{"formula": "rutile titanium(IV) oxide", "sg": "P4_2/mnm, #136", "case": "(001)-plane biaxial strain: +0.5%", "xc": "GGA-PBEsol", "one-third of the trace of the high-frequency dielectric tensor": 7.854, "mean long-wavelength refractive index": 2.803, "refractive index difference ne − no": 0.270, "observed": "unstrained TiO2 (rutile, P42/mnm): electronic permittivity 7 (single crystal, direction not clearly stated), refractive index 2.62 (smaller of the two principal indices), size of the birefringence 0.287 (mean value)"}
{"formula": "MoSiC2", "sg": "P6_3mc, #186", "xc": "LDA", "electronic density of states near the Fermi level (within about 0.2 eV) [states/eV per atom]": 0.349}
{"formula": "Fe2PtPd", "sg": "Pmmm", "xc": "GGA-PBE", "magnetic moment per atom [μB per atom]": 1.6}
{"formula": "10H-zinc monosulfide", "sg": "P6_3mc, #186", "case": "[0001] axis strained uniaxially by -2.4%", "xc": "Stillinger-Weber (force field)", "energy relative to the unstrained structure [meV/atom]": 2.489, "σ (uniaxial, tension positive) [GPa]": -1.878}
{"formula": "Li2CdZnP2", "sg": "R3m", "case": "-4.5% uniaxial strain along [1-100]", "xc": "GGA-PBE", "lattice parameter along the a axis [Å]": 4.073, "c lattice constant [Å]": 20.83, "density [g/cm³]": 4.109, "mean NN distance [Å]": 2.491, "minimum first-shell coordination distance d_min of Li [Å]": 2.469, "maximum first-shell bond length around lithium [Å]": 2.983}
{"formula": "Ti3Co3GeSi2", "sg": "P-62m, #189", "case": "uniaxial [1-100] strain of +2%, laterally clamped", "xc": "GGA-PBE", "mean NN distance [Å]": 2.429, "minimum first-shell coordination distance d_min of Ge [Å]": 2.421, "maximum first-shell bond length around germanium [Å]": 2.696}
{"formula": "L10 PtV", "xc": "GGA-PBEsol", "cell volume per atom [Å³/atom]": 14, "observed": "volume 14.08 Å³/atom (diffraction)"}
{"formula": "NbP", "sg": "P-6m2", "case": "+0.75% biaxial strain in the (0001) plane", "xc": "GGA-PBE", "cell volume per atom [Å³/atom]": 16}
{"formula": "MgZn2O3", "sg": "P3m1, #156", "xc": "PBE+D3(BJ)", "calculated lowest direct band-gap energy E_dir [eV]": 1.285, "observed": "MgZn2O3 (alloy, P63mc): band gap 3.99 eV (film, optical transmission)"}
{"formula": "anatase-type tin(IV) oxide", "xc": "GW (G0W0@PBE)", "calculated E_gap [eV]": 2.7, "observed": "SnO2 (tetragonal, P42/mnm): band gap 3.6 eV"}
{"formula": "MgZnSn2O6", "sg": "R3, #146", "xc": "MACE-MPA-0+D3(BJ) (machine-learned potential)", "remark": "without LO-TO splitting", "highest Γ-point phonon frequency [1/cm]": 613}
{"formula": "RhIrO4", "sg": "Cmmm, #65", "case": "uniaxial [001] strain of +1.6%, laterally clamped", "xc": "GGA-PBEsol", "electronic density of states near the Fermi level (within about 0.2 eV) [states/eV per atom]": 0.518, "σ (uniaxial, tension positive) [GPa]": 9.480}
{"formula": "GaBAs2", "sg": "R3m, #160", "case": "(0001)-plane biaxial strain: +3%", "xc": "GGA-PBEsol", "remark": "doubtful: the gap is so narrow that the bands may be crossed or inverted", "calculated E_gap [eV]": 0.1}
{"formula": "HfTiO4", "sg": "P21/m", "case": "at 1.5 GPa", "xc": "GGA-PBE", "calculated lowest direct band-gap energy E_dir [eV]": 2.876}
{"formula": "manganotapiolite (manganese(II) tantalate)", "xc": "PBE+U", "largest local spin magnetic moment μ_spin [μ_B]": 4.476}
{"formula": "maricite-type AgMnVO4", "xc": "PBE+U", "magnetic moment per atom [μB per atom]": 0.0}
{"formula": "BaPbZr2O6", "sg": "P4/mmm, #123", "case": "at p = 5 GPa", "xc": "HSE06@PBE", "calculated E_gap [eV]": 4.9}
{"formula": "HfPtSe2Te2", "sg": "P3m1, #156", "xc": "vdW-DF-cx", "remark": "doubtful: it includes the strain energy of another functional's geometry", "enthalpy of formation [eV per atom]": -0.7}
{"formula": "ordered WS1.25Se0.75", "sg": "Pm, #6", "case": "(001)-plane biaxial strain: +3%", "xc": "HSE06@PBE", "calculated lowest direct band-gap energy E_dir [eV]": 1.597}
{"formula": "Cd2HfZrO6", "sg": "P4/mmm, #123", "xc": "SevenNet-0 (machine-learned potential)", "cell volume per atom [Å³/atom]": 14}
{"formula": "ordered Cd0.8Mg0.2Se", "sg": "I-4m2, #119", "xc": "PET-MAD-S 1.6 (machine-learned potential)", "bulk modulus K [GPa]": 48}
{"formula": "Ti3GeO8", "sg": "Cm, #8", "xc": "GFN1-xTB (tight binding)", "remark": "doubtful: it relaxed to a cell whose proportions differ from the given one's by over 8%", "electron effective mass [m0]": 1.61}
{"formula": "Sr3LaTa3O12", "sg": "R3m, #160", "xc": "PW91", "calculated lowest direct band-gap energy E_dir [eV]": 3.337}
{"formula": "Na6O2BrI", "sg": "P4/mmm", "xc": "GGA-PBE", "density [g/cm³]": 3.061, "mean NN distance [Å]": 2.520, "lattice parameter along the a axis [Å]": 4.675, "c lattice constant [Å]": 9.351, "average nearest-neighbor distance at the 2-coordinate Na site [Å]": 2.338}
{"formula": "Ti2PBr", "sg": "P-6m2", "xc": "GGA-PBE", "lattice parameter along the a axis [Å]": 3.348, "c lattice constant [Å]": 7.046, "density [g/cm³]": 5.016, "mean NN distance [Å]": 2.543, "minimum first-shell coordination distance d_min of P [Å]": 2.466, "maximum first-shell bond length around phosphorus [Å]": 2.466}
{"formula": "ordered Sn0.5Ge0.5Te", "sg": "P4/mmm, #123", "case": "(100)-plane biaxial strain: -1%", "xc": "GGA-PBEsol", "c lattice constant [Å]": 6.061, "density [g/cm³]": 6.571, "mean NN distance [Å]": 3.031, "minimum first-shell coordination distance d_min of Sn [Å]": 3.031, "maximum first-shell bond length around tin [Å]": 3.051, "ε⊥ (normal to the (100) plane) [%]": 0.888}
{"formula": "InGaO3", "sg": "R3c, #161", "case": "(0001)-plane biaxial strain: +1.5%", "xc": "HSE06@PBE", "calculated lowest direct band-gap energy E_dir [eV]": 3.169, "observed": "unstrained InGaO3 (β-Ga2O3 type, C2/m): band gap 3.3 eV (approximate)"}
{"formula": "MgCdSSe", "sg": "R3m, #160", "case": "[11-20] axis strained uniaxially by +0.75%", "xc": "GGA-PBEsol", "c lattice constant [Å]": 20.24, "density [g/cm³]": 4.047, "mean NN distance [Å]": 2.494, "minimum first-shell coordination distance d_min of S [Å]": 2.440, "maximum first-shell bond length around sulfur [Å]": 2.545, "mean ε_trans [%]": -0.275}
{"formula": "ordered Na0.8Li0.2Br", "sg": "I4/mmm, #139", "xc": "GGA-PBE", "cell volume per atom [Å³/atom]": 26}
{"formula": "SnSiGeO6", "sg": "P1, #1", "case": "(010)-plane biaxial strain: +1.6%", "xc": "GGA-PBEsol", "lattice parameter along the a axis [Å]": 4.972, "length of lattice vector b [Å]": 5.139, "c lattice constant [Å]": 5.864, "density [g/cm³]": 3.978, "mean NN distance [Å]": 1.708, "minimum first-shell coordination distance d_min of Sn [Å]": 1.944}
{"formula": "Hf2AlC3", "sg": "P-3m1, #164", "xc": "SevenNet-l3i5 (machine-learned potential)", "enthalpy of formation [eV per atom]": -0.4}
{"formula": "Hf2SeTe3", "sg": "Pm", "xc": "GGA-PBEsol", "enthalpy of formation [eV per atom]": -0.9}